Computed values

Task: estimate the DFT-PBEsol result for Ga2BN3 (Imm2, No. 44) (at p = 10 GPa) (remark: doubtful).
Answer: mean electron effective mass 0.40 m_e

Task: estimate the TM result for ZrHfSi (I4/mmm, No. 139).
Answer: volume 18.9 Å³/atom

Q: What does PET-OMat-S (machine-learned potential) give for B2 CuZr?
A: The formation energy is -0.12 eV/atom.

Task: estimate the r2SCAN+SOC result for Ni2CuSn (Ama2) (at 4 GPa).
Answer: density of states within about 0.2 eV of the Fermi level 0.549 states/eV per atom

Task: estimate the PET-OMat-S (machine-learned potential) result for FeCo6Pt7 (C2/m, No. 12) (+2% isotropic strain within the (001) plane).
Answer: energy relative to the unstrained cell 9.543 meV/atom and mean in-plane stress, positive in tension 5.571 GPa

Q: What does AM05 give for Mg2Cd3SeTe4 (Cm)?
A: The mean electron effective mass is 0.12 m_e.

Task: estimate the optB86b-vdW result for delafossite PdCoO2 (R-3m).
Answer: theoretical band gap 0.00 eV
As measured, it has a band gap of 0 eV (delafossite, metallic, no gap).

Task: estimate the DFT-PBEsol result for MnPt7Si2 (I4/mmm, No. 139) ([001] axis strained uniaxially by -2%).
Answer: net magnetic moment 0.42 μB/atom

Task: estimate the HISS result for Sr2Pd2Ag (C2/c, No. 15).
Answer: theoretical band gap 0.00 eV

Q: What does N12 give for GeSb (Pmna, No. 53) (cell parameters taken from SnSb) (remark: doubtful)?
A: The density of states within about 0.4 eV of the Fermi level is 0.537 states/eV per atom.

Task: estimate the DFT-PBEsol result for YIrGe2 (Cmcm, No. 63).
Answer: elastic Debye temperature 238.9 K

Task: estimate the DFT (r2SCAN) result for SnC6Si (Amm2, No. 38).
Answer: lowest optical phonon at the zone centre (negative if imaginary) 12.16 cm⁻¹

Task: estimate the DSH result for BaCaGeS4 (P21/m, No. 11).
Answer: theoretical smallest direct gap 4.366 eV and median energy of the optical transitions 8.325 eV

Q: What does r2SCAN+D3(BJ) give for C3H5AuClN (P21/m, No. 11) (at p = 0.5 GPa)?
A: The theoretical band gap is 3.63 eV.

Task: estimate the DFT (r2SCAN) result for Ba2HfNbO6 (Fm-3m, No. 225) (+1% isotropic strain within the (111) plane).
Answer: theoretical band gap 0.00 eV

Q: What does AM05 give for Hf5C4O (Immm, No. 71)?
A: The volume is 12.1 Å³/atom.

Q: What does DFT (r2SCAN) give for Zn4TeSSe2 (Cm, No. 8) ([010] axis strained uniaxially by -1.2%)?
A: The longest distance from Se to its first shell of neighbours is 2.492 Å and the mean transverse strain is 0.330 %.

Task: estimate the DFT-PBEsol result for Co2PtNi3 (P3m1, No. 156) (-3.6% isotropic strain within the (0001) plane).
Answer: volume 10.9 Å³/atom

Q: What does DFT-PBEsol give for AgInSTe (R3m, No. 160)?
A: The lowest optical phonon at the zone centre (negative if imaginary) is 23.68 cm⁻¹.

Task: estimate the rMS-RPBEl result for Pt3Ni4Cu (I4/mmm) (at 5 GPa).
Answer: net magnetic moment 0.47 μB/atom

Q: What does DFT (r2SCAN) give for Ga4N3P (R3m, No. 160) (at p = 8 GPa)?
A: The density of states within about 0.2 eV of the Fermi level is 0.048 states/eV per atom.

Task: estimate the B1WC result for Cd2Zn2Se3Te (C2).
Answer: theoretical smallest direct gap 1.579 eV

Task: estimate the Stillinger-Weber (force field) result for Cd4HgSe2Te3 (R3m, No. 160) (at p = 2 GPa).
Answer: volume 30.1 Å³/atom

Task: estimate the rVV10 result for VSnS3Se (P3m1).
Answer: formation energy -0.43 eV/atom